First-principles data

With r²SCAN+U, we obtain for tetragonal IMoNa₃O₄ (#129) an average volume per atom of 19 Å^3/atom.
With r²SCAN, we obtain for orthorhombic CuScSi (#62) an average volume per atom of 16 Å^3/atom.
Calculations on rhombohedral EuO₂Sr (#166) with r²SCAN yield an average volume per atom of 17 Å^3/atom.
Calculations on trigonal Al₂As₂O₇Rb₂ (#164) with r²SCAN yield an average volume per atom of 17 Å^3/atom.
With r²SCAN, we obtain for CaCdSi (P63/mmc) an average volume per atom of 23 Å^3/atom.
With r²SCANh, we obtain for orthorhombic Ba₂In₂O₅ an average volume per atom of 17 Å^3/atom. Measurements on it find a volume of 16.97 Å³/atom (diffraction).
With r²SCAN, we obtain for orthorhombic S₃ScY (#62) an average volume per atom of 21 Å^3/atom.
Calculations on orthorhombic Al₄As₄GeO₁₈ (#35) with r²SCAN yield an average volume per atom of 9 Å^3/atom.
With r²SCAN, we obtain for Heusler GeMnRh₂ an average volume per atom of 14 Å^3/atom.
With r²SCAN+D3, we obtain for rhombohedral BaBrF₄La (#160) an average volume per atom of 19 Å^3/atom.
Calculations on Heusler Pd₂SnY with r²SCAN+rVV10 yield an average volume per atom of 19 Å^3/atom. When it is measured, the volume is 18.81 Å³/atom (diffraction).
With r²SCAN, we obtain for trigonal Al₃CaCo₂Si₄ (#164) an average volume per atom of 16 Å^3/atom.